Calculated properties

Formula, Symmetry, System, measured, Theory, Remark, Result
hexagonal Ga2TeSe, P-6m2, -, -, PET-OMat-S+D3(BJ) (machine-learned potential), -, wavenumber of the lowest-lying optical phonon at the Brillouin zone centre (negative if imaginary) 18.84 1/cm
Sr3ZrTi2O9, P4/mmm, +3% biaxial strain in the (001) plane, -, PET-OMAD-S (machine-learned potential), -, atomic volume 13.2 A^3/atom
rock-salt GeS, Fm-3m, -, GeS (amorphous): density = 3.31 g/cm³, r2SCAN meta-GGA, -, mass density 4.465 g/cc; average nearest-neighbor distance ⟨dNN⟩ 2.690 Å; unit-cell edge length a 5.380 Å; mean S-site bond distance (CN = 6) 2.690 Å
Ga3AsSb2, Imm2, +0.8% biaxial strain in the (001) plane, -, DFT (PBEsol), -, unit-cell edge length a 4.265 Å; lattice parameter b 12.77 Å; c-axis lattice parameter 5.914 Å; mass density 5.439 g/cc; average nearest-neighbor distance ⟨dNN⟩ 2.536 Å; shortest center-to-vertex distance in the As coordination polyhedron 2.475 Å
antiperovskite Na3OCl, -, -2% biaxial strain in the (111) plane, -, GW (G₀W₀@PBEsol), -, calculated lowest direct band-gap energy E_dir 4.209 eV
tetragonal SrAl4, I4/mmm, -, -, SevenNet-l3i5 (machine-learned potential), -, atomic volume 22.4 A^3/atom
Ba2Sr2Sn3Si5, Cm, -2% biaxial strain in the (001) plane, -, r2SCAN meta-GGA, -, atomic volume 27.7 A^3/atom
laitakarite (Bi4Se3), R-3m, +1.6% biaxial strain in the (0001) plane, -, PET-OMAD-S+D3(BJ) (machine-learned potential), -, ΔE vs. the undeformed cell 1.827 meV atom⁻¹; mean in-plane normal stress in the tension-positive convention 0.696 GPa
tetragonal CuTlSn2P4, I-4, -, -, DFT (PBEsol), -, mass density 5.572 g/cc; average nearest-neighbor distance ⟨dNN⟩ 2.379 Å; unit-cell edge length a 5.727 Å; c-axis lattice parameter 11.44 Å; mean Tl-site bond distance (CN = 4) 2.595 Å
YGa2AlN4, Pm, -, -, revTPSS, doubtful: it includes the strain energy of another functional's geometry, enthalpy of formation -0.87 eV/atom
monoclinic SnGe3Si12, Cm, +1.6% biaxial strain in the (100) plane, -, DFT (PBEsol), -, ΔE vs. the undeformed cell 5.540 meV atom⁻¹; mean in-plane normal stress in the tension-positive convention 2.582 GPa
La2FeAlO6, P4/mmm, -, -, PBE+U, doubtful, max. atomic spin moment ms 4.172 Bohr magnetons
β-SiBr4, -, -, -, DFT-LDA, -, directional harmonic mean hole mass ⟨1/mh*⟩⁻¹ 2.410 m_e
Si7C6Ge, R3m, at 2 GPa, -, GFN1-xTB (tight binding), -, density of states within about 0.4 eV of the Fermi energy 0.179 states/eV per atom
MgZnO2, P3m1, -, -, PET-OMat-S (machine-learned potential), -, atomic volume 12.3 A^3/atom
tetragonal CuIn4, I4/mmm, -, -, r2SCAN meta-GGA, -, density of states within about 0.2 eV of the Fermi energy 0.421 states/eV per atom
orthorhombic Ta2O5, Cmmm, -, -, DFT (PBEsol), doubtful: it includes the strain energy of another functional's geometry, ΔE relative to I4/mmm -150.1 meV atom⁻¹
monoclinic Ir8GeSi7, Cm, -, -, MACE-MPA-0 (machine-learned potential), -, enthalpy of formation -0.66 eV/atom
Lu2RhCoC2, Pmmm, -1.5% biaxial strain in the (100) plane, -, PET-OMat-S (machine-learned potential), -, atomic volume 14.6 A^3/atom
tetragonal WO3, P4/ncc, at 2 GPa, WO3 (P4/ncc) at ambient pressure: volume = 13.74 Å³/atom (diffraction), PET-OMat-S (machine-learned potential), -, atomic volume 13.9 A^3/atom
Fe3CoMnNi, P4mm, +1.2% shear strain between [001] and [110], -, DFT-LDA, -, average nearest-neighbor distance ⟨dNN⟩ 2.387 Å; shortest center-to-vertex distance in the Ni coordination polyhedron 2.398 Å; longest Ni–X distance (X = first-shell neighbor) 2.467 Å
cubic BaCaFeNbO6, F-43m, on the lattice of SrCaFeNbO6, -, DFT (PBE), doubtful, net magnetization 0.49 μB/atom
orthorhombic Si4GeSn3, Cmm2, +0.8% biaxial strain in the (001) plane, -, r2SCAN meta-GGA, -, atomic volume 25.7 A^3/atom
rocksalt ZnTe, -, -, -, DFT (PBEsol), -, density of states within about 0.2 eV of the Fermi energy 0.493 states/eV per atom; mean magnitude of the group velocity on the Fermi surface 6.736 10⁵ m/s